Simulation summary

Calculations on triclinic C2H8ClNOGe [P-1] (at a pressure of 1.5 GPa) with HSE06+D3 yield a cell parameter a of 5.548 angstrom, a unit-cell parameter b of 6.212 angstrom, a c-axis lattice parameter of 8.623 angstrom, a density ρ of 2.026 g/cm^3, an average nearest-neighbor distance of 1.310 angstrom and a shortest H–neighbor distance in the first coordination shell of 1.087 angstrom.
Calculations on tetragonal Sr2IrO4 [P4/mmm] with r²SCAN yield a cell parameter a of 5.831 angstrom, a c-axis lattice parameter of 3.391 angstrom, a density ρ of 6.212 g/cm^3, an average nearest-neighbor distance of 2.130 angstrom, a shortest Ir–neighbor distance in the first coordination shell of 1.913 angstrom and a maximum first-shell Ir–neighbour separation r_max of 1.913 angstrom.
With r²SCAN, we obtain for Sr3MoO6 [P21/c] (+1% biaxial strain in the (100) plane) a cell parameter a of 5.804 angstrom, a unit-cell parameter b of 6.139 angstrom, a c-axis lattice parameter of 10.28 angstrom, a density ρ of 5.064 g/cm^3, an average nearest-neighbor distance of 2.094 angstrom and a shortest O–neighbor distance in the first coordination shell of 1.928 angstrom.
Calculations on rhombohedral Li2CaPbCl6 [R3] (uniaxially strained by +1.5% along [0001]) with HSE06 yield a cell parameter a of 6.803 angstrom, a c-axis lattice parameter of 18.60 angstrom, a density ρ of 3.167 g/cm^3, an average nearest-neighbor distance of 2.547 angstrom, a shortest Cl–neighbor distance in the first coordination shell of 2.440 angstrom and a maximum first-shell Cl–neighbour separation r_max of 2.908 angstrom.
With r²SCAN+D3(BJ), we obtain for triclinic C34H42N6NiS4 [P-1] (remark: doubtful: two programs disagree under rVV10) a cell parameter a of 7.133 angstrom.
Calculations on NbCr3C4 [Pm-3m] with PBEsol yield a cell parameter a of 4.183 angstrom, a density ρ of 6.737 g/cm^3, an average nearest-neighbor distance of 2.091 angstrom, a shortest Cr–neighbor distance in the first coordination shell of 2.091 angstrom and a maximum first-shell Cr–neighbour separation r_max of 2.091 angstrom.
With r²SCAN, we obtain for monoclinic WCo2 [C2/m] (at a pressure of 6 GPa) a cell parameter a of 8.040 angstrom, a unit-cell parameter b of 3.564 angstrom, a c-axis lattice parameter of 5.110 angstrom, a density ρ of 14.34 g/cm^3, an average nearest-neighbor distance of 2.476 angstrom and a shortest W–neighbor distance in the first coordination shell of 2.453 angstrom.
Measurements on C9H3BCl4F2N2 (P-1) find a = 7.629, b = 8.181, c = 11.203 Å (single crystal, 90 K, single-crystal X-ray diffraction, on the paper's own axes). Calculations on triclinic C9H3BCl4F2N2 [P-1] (at a pressure of 3 GPa) with r²SCAN+D3(BJ) yield a cell parameter a of 7.564 angstrom, a unit-cell parameter b of 7.053 angstrom, a c-axis lattice parameter of 10.91 angstrom, a density ρ of 2.257 g/cm^3, an average nearest-neighbor distance of 1.347 angstrom and a shortest N–neighbor distance in the first coordination shell of 1.336 angstrom.
With HSE06, we obtain for orthorhombic CuMoO4 [Cmcm] a cell parameter a of 5.632 angstrom, a unit-cell parameter b of 9.409 angstrom, a c-axis lattice parameter of 5.940 angstrom, a density ρ of 4.716 g/cm^3, an average nearest-neighbor distance of 1.795 angstrom and a shortest O–neighbor distance in the first coordination shell of 1.696 angstrom.
In experiments on Bi2S3 (Pnma), a = 11.316, b = 3.971, c = 11.178 Å (diffraction, on the paper's own axes). In experiments on Bi2S3 (Pnma) at ambient pressure, the density is 6.73 g/cm³. With r²SCAN+D3(BJ), we obtain for orthorhombic Bi2S3 (at a pressure of 2 GPa) a cell parameter a of 11.07 angstrom, a unit-cell parameter b of 3.951 angstrom, a c-axis lattice parameter of 10.90 angstrom, a density ρ of 7.163 g/cm^3, an average nearest-neighbor distance of 2.664 angstrom and a shortest S–neighbor distance in the first coordination shell of 2.620 angstrom.
Calculations on orthorhombic MnFePtNi5 [Amm2] with PBEsol yield a cell parameter a of 3.561 angstrom, a unit-cell parameter b of 7.159 angstrom, a c-axis lattice parameter of 7.160 angstrom, a density ρ of 10.90 g/cm^3, an average nearest-neighbor distance of 2.467 angstrom and a shortest Pt–neighbor distance in the first coordination shell of 2.515 angstrom.
Calculations on orthorhombic HfCoSi [Pnma] (-2.4% biaxial strain parallel to (001)) with r²SCAN yield a cell parameter a of 6.208 angstrom, a unit-cell parameter b of 3.720 angstrom, a c-axis lattice parameter of 7.171 angstrom, a density ρ of 10.65 g/cm^3, an average nearest-neighbor distance of 2.418 angstrom and a shortest Hf–neighbor distance in the first coordination shell of 2.678 angstrom.
Calculations on monoclinic Cs2InSb [P21/m] (uniaxially strained by -0.5% along [010]) with HSE06 yield a cell parameter a of 7.905 angstrom, a unit-cell parameter b of 4.642 angstrom, a c-axis lattice parameter of 11.41 angstrom, a density ρ of 4.183 g/cm^3, an average nearest-neighbor distance of 3.421 angstrom and a shortest In–neighbor distance in the first coordination shell of 2.923 angstrom.
Calculations on tetragonal Mg2Hf2Sc [I4/mmm] with r²SCAN yield a cell parameter a of 3.156 angstrom, a c-axis lattice parameter of 22.28 angstrom, a density ρ of 6.743 g/cm^3 and an average nearest-neighbor distance of 3.134 angstrom.
With PBEsol, we obtain for orthorhombic Sr3Zn2Sn2 [Immm] a cell parameter a of 4.563 angstrom, a unit-cell parameter b of 4.814 angstrom, a c-axis lattice parameter of 19.13 angstrom, a density ρ of 4.986 g/cm^3 and an average nearest-neighbor distance of 2.911 angstrom.
With r²SCAN, we obtain for Nb2W3Mo4 [P-3m1] a cell parameter a of 4.492 angstrom, a c-axis lattice parameter of 8.322 angstrom, a density ρ of 12.80 g/cm^3 and an average nearest-neighbor distance of 2.735 angstrom.
Calculations on tetragonal SrPtCuGa2 [P4/nmm] (+0.5% biaxial strain parallel to (001)) with r²SCAN yield a cell parameter a of 4.431 angstrom, a c-axis lattice parameter of 9.877 angstrom, a density ρ of 8.318 g/cm^3, an average nearest-neighbor distance of 2.667 angstrom, a shortest Sr–neighbor distance in the first coordination shell of 3.280 angstrom and a maximum first-shell Sr–neighbour separation r_max of 3.820 angstrom.
Calculations on monoclinic MgCu2SiS2TeSe [Cc] with r²SCAN yield a cell parameter a of 10.84 angstrom, a unit-cell parameter b of 7.881 angstrom, a c-axis lattice parameter of 8.161 angstrom, a density ρ of 4.290 g/cm^3, an average nearest-neighbor distance of 2.312 angstrom and a conventional unit cell angle β of 90.40 °.
With r²SCAN, we obtain for tetragonal SrCuIn3 [I4mm] a cell parameter a of 4.578 angstrom, a c-axis lattice parameter of 11.87 angstrom, a density ρ of 6.619 g/cm^3 and an average nearest-neighbor distance of 2.793 angstrom.
With r²SCAN, we obtain for SiGe7 [P-4m2] (+1.5% uniaxial strain along [001]) a cell parameter a of 3.974 angstrom, a c-axis lattice parameter of 11.43 angstrom, a density ρ of 4.933 g/cm^3, an average nearest-neighbor distance of 2.442 angstrom, a shortest Ge–neighbor distance in the first coordination shell of 2.421 angstrom and a maximum first-shell Ge–neighbour separation r_max of 2.459 angstrom.
Calculations on monoclinic Pd2AlSn [P21/c] with r²SCAN yield a cell parameter a of 7.036 angstrom, a unit-cell parameter b of 6.610 angstrom, a c-axis lattice parameter of 5.971 angstrom, a density ρ of 8.576 g/cm^3, an average nearest-neighbor distance of 2.562 angstrom and a conventional unit cell angle β of 90.16 °.
Experiment gives BaAs3 (C2/m) a = 10.162 Å (quoted crystal data, on the paper's own axes). With r²SCAN, we obtain for monoclinic BaAs3 [C2/m] a cell parameter a of 10.22 angstrom, a unit-cell parameter b of 7.837 angstrom, a c-axis lattice parameter of 6.100 angstrom, a density ρ of 5.360 g/cm^3, an average nearest-neighbor distance of 2.661 angstrom and a conventional unit cell angle β of 113.3 °.
Calculations on InAl7As7P [Cm] (at 8 GPa) with r²SCAN yield a cell parameter a of 13.00 angstrom, a unit-cell parameter b of 3.913 angstrom, a c-axis lattice parameter of 13.55 angstrom, a density ρ of 4.203 g/cm^3, an average nearest-neighbor distance of 2.375 angstrom and a shortest Al–neighbor distance in the first coordination shell of 2.317 angstrom.
Calculations on rhombohedral Mn3Cr5Fe3Si5 [R3m] with r²SCAN (remark: doubtful) yield a cell parameter a of 8.147 angstrom, a c-axis lattice parameter of 10.10 angstrom, a density ρ of 6.291 g/cm^3, an average nearest-neighbor distance of 2.412 angstrom, a shortest Si–neighbor distance in the first coordination shell of 2.356 angstrom and a maximum first-shell Si–neighbour separation r_max of 3.112 angstrom.